compound; space group; case; functional; remark; result; experiment
AlGaInAs₃(11-20); P3m1; 6.2 Å thick; revTPSS; doubtful: it includes the strain energy of another functional's geometry; surface energy γ 0.60 J/m^2; -
Sn₂HfSiO₈; Cmm2; neutral Va_O (site 1 of 4), 24-atom host supercell; DFT-PBE; -; "calculated largest gap near EF 1.614 eV; calculated occupied-unoccupied gap 1.614 eV"; -
In2AuSb3; Imm2; (010) surface, 14.0 Å film; DFT-PBEsol; -; calculated energy band gap 0.00 eV; -
ZrTi2; P-6m2; (11-20) surface, 11.7 Å film; DFT-r2SCAN; -; D(E) averaged from about 0.2 eV below to about 0.2 eV above EF 1.404 states/eV per atom; -
SrMn2As2; P-3m1; -; DFT-r2SCAN; not the ground state; "D(E) averaged from about 0.2 eV below to about 0.2 eV above EF 0.782 states/eV per atom; spin polarisation of the electronic states near the Fermi level -36.68 %; largest single-site spin moment (m_max) 3.190 μB"; SrMn2As2 (trigonal CaAl2Si2-type, P-3m1): ordered moment = 3.6 μB (for Mn, neutron diffraction)
Ga3AlSb4; Cm; (010) surface, 10.8 Å film; DFT-PBEsol; -; "mean nearest-neighbor separation 2.640 Å; separation of the film's two opposite outermost atomic planes 9.257 Å; shortest interatomic distance 2.616 Å"; -
aluminum arsenide (AlAs); -; (10-10)-cut slab, thickness ≈ 14 Å, P substituted for the outermost As; DFT (LDA); -; electron affinity χ 4.14 eV; -
Zn₂SSe; P3m1; -; HSE06+D3(BJ)-ATM; -; calculated minimum direct band gap 2.456 eV; -
TiHfSi₄; Amm2; Ga_Si (site 3 of 4), Ga doping level: 25%; DFT-r2SCAN; -; D(E) averaged from about 0.4 eV below to about 0.4 eV above EF 0.278 states/eV per atom; -
YAl3O6; C2/m; -; DFT-PBE; -; "cell parameter a 10.78 Å; b 3.287 Å; cell parameter along the c axis 6.934 Å"; -
SnGeSi; P3m1; neutral Va_Si (next to 3 Ge and 1 Sn), 24-atom host supercell; PW91; -; D(E) averaged from about 0.4 eV below to about 0.4 eV above EF 0.154 states/eV per atom; -
GaInAs₂(100); Pmn2₁; 4.1 Å thick; DFT-PBEsol; -; electron affinity χ 3.69 eV; -
θ-tantalum mononitride; -; C_N, 1 out of 18; DFT (LDA); doubtful; D(E) averaged from about 0.4 eV below to about 0.4 eV above EF 0.149 states/eV per atom; -
Si₃C; P-4m2; -; DFT (LDA); -; D(E) averaged from about 0.4 eV below to about 0.4 eV above EF 0.134 states/eV per atom; -
Co₅Fe₂; -; (100)-cut slab, approximately 8 Å thick, {310} in cubic notation, with ruthenium replacing the outermost iron; DFT-PBE; -; electron work function 4.52 eV; -
NiAs-type NiBi(10-10); -; 14.2 Å thick; DFT-PBE; -; D(E) averaged from about 0.2 eV below to about 0.2 eV above EF 0.706 states/eV per atom; -
GaInCu₂O₄; P-3m1; -; DFT-PBE; -; "calculated largest gap near EF 0.335 eV; calculated occupied-unoccupied gap 0.335 eV"; -
Mo₃W₂Ta₂(110); C2/m; 8.7 Å thick; DFT-r2SCAN; -; D(E) averaged from about 0.2 eV below to about 0.2 eV above EF 0.708 states/eV per atom; -
GeCSi₆(010); Cm; 7.3 Å thick; DFT-r2SCAN; -; "mean nearest-neighbor separation 2.102 Å; separation of the film's two opposite outermost atomic planes 6.458 Å; shortest interatomic distance 1.798 Å"; -
W₃NbC₄(100); Imm2; 7.4 Å thick; DFT-PBE; -; electron work function 4.41 eV; -
hafnium orthosilicate (HfSiO₄); Pmmm; -; PBE0@PBE; -; calculated energy band gap 4.51 eV; HfSiO4 (amorphous): band gap = 6.0 eV
Cs3Mg3BrCl8; Cm; -; DFT-r2SCAN; -; E_form -2.23 eV atom⁻¹; -
zinc-blende SnGe(110); -; 8.8 Å film with H-terminated surfaces; rev-vdW-DF2; -; electron affinity χ 4.20 eV; -
CuZnO2; P3m1; -; DFT-r2SCAN; -; D(E) averaged from about 0.4 eV below to about 0.4 eV above EF 0.689 states/eV per atom; -
BiSbSeTe₂; R3m; I_Te (next to 3 Bi), doped with 12.5% iodine and biaxially strained by +1.5% in the (0001) plane; PBE+D3(BJ); -; "cell parameter a 4.306 Å; cell parameter along the c axis 29.23 Å; mean distance between the dopant and its 3 nearest neighbours 3.195 Å; atomic volume change ΔΩ/Ω0 0.700 %"; -
ZrHfN₂; P-6m2; -; SevenNet-l3i5 (machine-learned potential); -; bulk modulus B0 268 GPa; -
Co₄Ru(001); C2/m; 10.5 Å thick; PET-OMat-S (machine-learned potential); -; surface energy γ 2.69 J/m^2; -
nickel monosilicide (NiSi); Pmmn; -; r²SCAN+rVV10; -; D(E) averaged from about 0.4 eV below to about 0.4 eV above EF 0.257 states/eV per atom; -
lithium tantalate (LiTaO₃); Cmcm; (010) slab, 15.0 Å thick; PW91; doubtful: it includes the strain energy of another functional's geometry; surface energy γ 3.03 J/m^2; -
B₆Sb₅N; P31m; Si_B (site 3 of 3), 1 out of 18; DFT-PBE; -; "cell parameter a 6.162 Å; cell parameter along the c axis 5.901 Å; ⟨dNN⟩ at the dopant site 1.881 Å; atomic volume change ΔΩ/Ω0 2.492 %"; -
In4AlGa3Se4Te4; -; sheet; DFT-PBE; doubtful; electron affinity χ 4.53 eV; -
Ni₃Fe₂(001); Immm; 19.0 Å thick; DFT-PBE; -; "D(E) averaged from about 0.2 eV below to about 0.2 eV above EF 0.953 states/eV per atom; spin polarisation of the electronic states near the Fermi level -65.78 %; largest single-site spin moment (m_max) 2.794 μB"; -